First-principles data

compound  symmetry  lab value  theory  V/N [Å³ per atom]
cubic AlN  F-43m, cubic  AlN (P63mc): volume = 10.43 Å³/atom (diffraction)  PET-OMat-S (machine-learned potential)  10.7
Sc3AlO6  R3  -  SevenNet-0+D3(BJ) (machine-learned potential)  10.9